Measurements on Cu3Au (Pm-3m) at ambient pressure find a volume of 13.08 Å³/atom (diffraction). Within vdW-DF2, auricupride (Cu3Au) (under 4 GPa) is found to have a volume of 14.5 Å³ per atom.